Computed values

Task: estimate the MACE-MPA-0+D3(BJ) (machine-learned potential) result for Sr₆TeSe₂I₆ in C2/m.
Answer: formation energy -2.01 eV per atom

Q: What does DFT (PBEsol) give for MgZnSe₂ in Pmn2₁?
A: The formation energy is -0.93 eV per atom.

Task: estimate the GAM result for YNi2Ga in P63/mmc (remark: doubtful: it includes the strain energy of another functional's geometry).
Answer: formation energy -0.41 eV per atom

Q: What does DFT (LDA) give for Ge₃C₂ in Imm2?
A: The formation energy is 0.55 eV per atom.

Task: estimate the DFT (PBEsol) result for Sm₆O₆TeS₂ in P-31m.
Answer: formation energy -2.79 eV per atom

Q: What does DFT (PBEsol) give for PbGe₃SSe₃ in Cm?
A: The formation energy is -0.30 eV per atom.

Q: What does DFT (PBEsol) give for AgPt₃Au₄Al₈ in P1 (remark: doubtful: it relaxed to a cell whose proportions differ from the given one's by over 8%)?
A: The formation energy is -0.60 eV per atom.

Q: What does hybrid DFT (HSE06) give for Nb2TaW6 in C2/m (remark: doubtful: it includes the strain energy of another functional's geometry)?
A: The formation energy is -0.07 eV per atom.

Task: estimate the r²SCAN+rVV10 result for SrPdF₆ in R-3m.
Answer: formation energy -2.62 eV per atom

Q: What does DFT (r2SCAN) give for VReMoO8 in P3m1 (remark: doubtful: it includes the strain energy of another functional's geometry)?
A: The formation energy is -2.05 eV per atom.

Task: estimate the AM05 result for LaCoC2 in Cc (remark: doubtful: it includes the strain energy of another functional's geometry).
Answer: formation energy -0.29 eV per atom

Q: What does DFT (LDA) give for CaAuAgIn in F-43m (remark: doubtful: it includes the strain energy of another functional's geometry)?
A: The formation energy is -0.47 eV per atom.

Q: What does hybrid DFT (HSE06) give for Fe3B4 in Immm (remark: doubtful: it includes the strain energy of another functional's geometry)?
A: The formation energy is 0.02 eV per atom.

Q: What does DFT (LDA) give for Fe₁₂Ga₂SiGe in I4/mmm (remark: doubtful: it includes the strain energy of another functional's geometry)?
A: The formation energy is -0.20 eV per atom.

Q: What does SCAN+rVV10 give for CaLa₂O₂ in I4/mmm (remark: doubtful: it includes the strain energy of another functional's geometry)?
A: The formation energy is -2.51 eV per atom.

Q: What does r²SCAN-L give for Ba4RhAu in P4/mmm (remark: doubtful: it includes the strain energy of another functional's geometry)?
A: The formation energy is -0.38 eV per atom.

Q: What does r²SCAN+D3(BJ) give for HfZrSSe₃ in Cm?
A: The formation energy is -1.64 eV per atom.

Q: What does MACE-MPA-0 (machine-learned potential) give for Co₃Ni₃Cu₄ in P3m1?
A: The formation energy is 0.02 eV per atom.

Q: What does MACE-MPA-0 (machine-learned potential) give for Zr₂NiPt in Pmc2₁?
A: The formation energy is -0.75 eV per atom.

Q: What does hybrid DFT (HSE06) give for U₃Si (triuranium silicide) in I4/mcm (remark: doubtful: it includes the strain energy of another functional's geometry)?
A: The formation energy is -0.29 eV per atom.
As measured, it has a formation enthalpy of -100 kJ/mol (fluorine bomb calorimetry).

Task: estimate the r²SCAN+SOC result for La4AgZn2Al in C2/m (remark: doubtful: it includes the strain energy of another functional's geometry).
Answer: formation energy -0.32 eV per atom

Q: What does DFT (r2SCAN) give for thortveitite-type dimagnesium diphosphate?
A: The formation energy is -2.83 eV per atom.

Q: What does SevenNet-l3i5 (machine-learned potential) give for Rb2OsCl4Br2 in I4/mmm?
A: The formation energy is -1.15 eV per atom.

Task: estimate the rev-vdW-DF2 result for Ca₃IrAl₃Si₂ in P-62m (remark: doubtful: it includes the strain energy of another functional's geometry).
Answer: formation energy -0.57 eV per atom

Q: What does PBEsol+D3(BJ) give for Sb2SSeI2 in Pm (remark: doubtful: it includes the strain energy of another functional's geometry)?
A: The formation energy is -0.47 eV per atom.

Q: What does DFT (PBEsol) give for Sn2Ge3S2Se3 in Cm?
A: The formation energy is -0.33 eV per atom.

Q: What does DFT (LDA) give for Rb₂NiSb₂ in Cmcm (remark: doubtful: it includes the strain energy of another functional's geometry)?
A: The formation energy is -0.27 eV per atom.

Task: estimate the DFT (r2SCAN) result for MgSc₄C₂S in P-6m2.
Answer: formation energy -1.03 eV per atom

Task: estimate the DFT (PBEsol) result for SrTiF6 in Fm-3m.
Answer: formation energy -3.66 eV per atom

Task: estimate the AM05 result for MgCdCuZn₃O₆ in P3 (remark: doubtful: it includes the strain energy of another functional's geometry).
Answer: formation energy -1.44 eV per atom

Task: estimate the WC result for Y₂Sc₄As₃Te₃ in P-1 (remark: doubtful: it includes the strain energy of another functional's geometry).
Answer: formation energy -1.46 eV per atom

Q: What does AM05 give for In2MnHf2S6 in C2/m (remark: doubtful: it includes the strain energy of another functional's geometry)?
A: The formation energy is -0.95 eV per atom.